DFT results

AuAl in P63/mcm, (0001) surface, 7.1 Å film by HSEsol => theoretical band gap 0.0 eV [measured: bulk AuAl (phase not stated): band gap = 0 eV (metallic, no gap)]
(100) BaPt₂As₂ surface in I4/mmm, no. 139, d_slab = 4.5 Å by HSEsol (remark: doubtful: it includes the strain energy of another functional's geometry) => surface energy 1.0 J/m²
NaBaIrH₆ in F4̄3m, no. 216, ruthenium substitutional on iridium (Ru_{Ir}), 1-in-4 replacement by SCAN0 => net spin moment of the cell 1 μB, largest spin moment on one atom 0.949 μB
YCu4P2 in P42/mnm by DFT-LDA => density of states within about 0.4 eV of the Fermi level 0.259 states/eV per atom
(110) Sr₂Ca₂In₂N surface in I4₁/amd, no. 141, d_slab = 7.3 Å by DFT (PBEsol) => density of states within about 0.2 eV of the Fermi level 0.591 states/eV per atom
InGa4As2Sb3 in I-4m2, (100) surface, 8.5 Å film by HISS => theoretical band gap 1.1 eV
TiMn4Te4 in I4/m by DFT (PBEsol) (remark: doubtful) => density 7.461 g/cm³, mean distance to the nearest neighbour 2.681 Å, lattice constant a 9.656 Å, lattice constant c 3.714 Å, mean distance from Ti to its 7 nearest neighbours 2.667 Å, mean distance from Mn to its 7 nearest neighbours 2.692 Å
CaAg₂In₅ in Immm, no. 71, zinc substitutional on silver (Zn_{Ag}), 1-in-6 replacement by DFT (r2SCAN) => substitution energy 0.2 eV
Ta₅Mo₄ in P3̄m1, no. 164, hafnium substitutional on tantalum (Hf_{Ta}) (site 3 of 3), 1-in-20 replacement by DFT-LDA => density of states within about 0.4 eV of the Fermi level 0.818 states/eV per atom
zircon-type ScVO₄ in I4₁/amd, no. 141, zinc substitutional on vanadium (Zn_{V}), 1-in-6 replacement by hybrid DFT (HSE06) => theoretical widest gap near the Fermi level 2.031 eV, theoretical gap between filled and empty levels 0.000 eV, net spin moment of the cell 3 μB, largest spin moment on one atom 0.617 μB [measured: undoped ScVO4 (I41/amd): optical gap = 3.49 eV (77 K, lowest band of the luminescence excitation spectrum)]
(100) TiAgAl₂ surface in I4̄m2, no. 119, d_slab = 9.7 Å by hybrid DFT (HSE06) => theoretical band gap 0.0 eV
Sr₂IrPtSn₄ in Amm2, no. 38 by BEEF-vdW => energy of formation -0.6 eV per atom
CaMg₂La in Fm3̄m, no. 225, neutral missing calcium atom (v_{Ca}), relative to the pure elements, supercell of 32 atoms by DFT (PBEsol) => defect formation energy 1.9 eV
(110) cubic BAs surface, d_slab = 6.8 Å by DFT (r2SCAN) => mean distance to the nearest neighbour 2.024 Å, distance between the film's outermost nuclei 5.428 Å, shortest distance between two atoms 2.000 Å
ordered Mo₀.₅W₀.₅O₃ in P4mm, no. 99, vanadium substitutional on tungsten, 1-in-4 replacement by hybrid DFT (HSE06) (remark: doubtful: the moment doesn't fit the electron count, so bands are partly filled on this k-mesh) => theoretical widest gap near the Fermi level 0.740 eV, theoretical gap between filled and empty levels 0.000 eV, net spin moment of the cell 0.500 μB, largest spin moment on one atom 0.128 μB
Sr₂SbAsO₆ in C2/m, no. 12 by hybrid DFT (HSE06) => theoretical band gap 1.9 eV
BaB₂GeO₆ in R3̄, no. 148, phosphorus substitutional on oxygen (P_{O}), 1-in-24 replacement by hybrid DFT (HSE06) => substitution energy 6.9 eV
(100) Cu₈As surface in I4/mmm, no. 139, d_slab = 7.7 Å by DFT-LDA (remark: doubtful: it includes the strain energy of another functional's geometry) => surface energy 2.1 J/m²
YTaO4 in I41md by DFT (PBEsol) => elastic constant C13 123.8 GPa, elastic constant C33 401.9 GPa, elastic constant C44 78.01 GPa, Poisson's ratio (Hill average) 0.351, longitudinal speed of sound in a polycrystal 6.226 km/s, transverse speed of sound in a polycrystal 2.980 km/s
NbMo₃Co₃ in P6̄m2, no. 187 by DFT (PBEsol) => energy of formation -0.1 eV per atom
ScHfAl₄ in F4̄3m, no. 216 by r2SCAN+SOC => density of states within about 0.4 eV of the Fermi level 0.365 states/eV per atom
CrPt₂Ni in I4̄m2, no. 119, gold substitutional on nickel (Au_{Ni}), 1-in-8 replacement by PBEsol+DMFT => largest lasting moment of a d shell in the paramagnet 2.911 μB, largest instantaneous moment of a d shell 3.336 μB
(010) MgCoAs surface in Pnma, no. 62, d_slab = 9.8 Å by DFT (r2SCAN) => work function 4.3 eV
HfSnSSe₃ in Pm, no. 6, 2D slab, 2 layers thick by r2SCAN+rVV10 => ionization potential 6.2 eV
TaNb₃Ru in Cm, no. 8 by HISS => density of states within about 0.4 eV of the Fermi level 0.554 states/eV per atom
(010) GaAl₂N₃ surface in Cc, no. 9, d_slab = 4.7 Å by hybrid DFT (HSE06) => electron affinity 3.3 eV
Pd₄Au₄Ag in I4/mmm, no. 139 by DFT (PBEsol) => theoretical band gap 0.0 eV
MoO₃-II in P2₁/m, no. 11, lutetium substitutional on molybdenum (Lu_{Mo}), 1-in-8 replacement by DFT (r2SCAN) => net spin moment of the cell 3 μB, largest spin moment on one atom 1.474 μB
V2FeGa in Ama2, neutral V-on-Fe antisite, 32-atom cell by DFT (r2SCAN) => mean outward shift of the defect site's first shell of neighbours 0.011 Å, largest shift of a host atom 0.051 Å
ordered Mg₀.₇₅Zn₀.₂₅Pt in C2/m, no. 12, indium substitutional on magnesium (In_{Mg}) (next to 8 Pt and 4 Zn), 1-in-12 replacement by BEEF-vdW (remark: doubtful: it includes the strain energy of another functional's geometry) => substitution energy 1.0 eV
ordered Hf₀.₈Ti₀.₂Se₂ in P3̄m1, no. 164 by rVV10 (remark: doubtful: the average over energy may be far from the value at the Fermi level itself, and can even change the other way) => density of states within about 0.4 eV of the Fermi level 0.181 states/eV per atom
Pd₇Sn in Fm3̄m, no. 225 by BEEF-vdW => density of states within about 0.4 eV of the Fermi level 1.196 states/eV per atom